Formula & Symmetry & Case & Theory & Volume [Å³/atom] & experiment \\
\hline
L12 Pt3Ag & Pm-3m & +2.4% biaxial strain in the (001) plane & DFT (PBEsol) & 15.5 & unstrained Pt3Ag (Pm-3m): volume 14.83 Å³/atom (diffraction) \\
Cu$_{2}$ZnPbS$_{4}$ & I-42m, tetragonal & - & DFT (r2SCAN) & 20.6 & - \\